Calculated properties

Within optB86b-vdW, Sr2CuAuO4 (space group P4/mmm) is found to have a magnetic moment of 0.0 Bohr magnetons per atom.
CdAl₄As₄S (space group R3m) was studied in DFT-PBEsol, where its hole conductivity effective mass (directional harmonic mean) equals 0.276 m_0, its G_Hill equals 34.26 GPa, its polycrystalline Young's modulus (Hill) equals 88.36 GPa, its single-crystal elastic constant C11 equals 122.2 GPa and its single-crystal elastic constant C12 equals 45.93 GPa.
famatinite-type In₀.₇₅Ga₀.₂₅As (space group I4̄2m) was studied in DFT-HSE06, where its calculated VBM–CBM gap equals 0.5 eV. In the lab, In0.75Ga0.25As (alloy, F-43m) shows a band gap of 0.57 eV (12 K, band-to-band photoluminescence peak).
SnInSeS (space group R3m) was studied in DFT (LDA) (remark: doubtful: it includes the strain energy of another functional's geometry), where its E_f equals -0.4 eV atom⁻¹.
TiPtPd2 (space group P4/mmm) was studied in vdW-DF2, where its E_f equals -0.7 eV atom⁻¹.
Within HSEsol+SOC, Nb₂Pd₃ (space group Immm) (-3% [010] uniaxial strain) is found to have an electronic DOS in a window of about ±0.2 eV centered on the Fermi energy of 0.556 states/eV per atom.
YCuP₂ (space group I4̄m2) was studied in DFT (LDA), where its E_f equals -0.9 eV atom⁻¹.
Cu₄As (space group I4/m) (+2.4% strain along [110], no Poisson relaxation) was studied in DFT-PBEsol, where its lowest zone-centre optic mode frequency (negative when imaginary) equals 108.4 cm⁻¹.
Within PET-OMAD-S (machine-learned potential), Mg₂PbS₃ (space group P3̄m1) is found to have a volume of 20 Å^3/atom.
Within vdW-DF3-opt2, HfTa₃Rh₄ (space group Cm) (ε_biax = +1.6% in the (001) plane, all other strains zero) is found to have a calculated VBM–CBM gap of 0.0 eV.
Within DD-PBE0, BaCdOSe (space group P6₃mc) (under biaxial strain of +0.75% in the (0001) plane) is found to have a calculated VBM–CBM gap of 2.9 eV.
Within PET-MAD-S 1.6+D3(BJ) (machine-learned potential), Mg₂CdTe₃ (space group Cmc2₁) is found to have a volume of 34 Å^3/atom.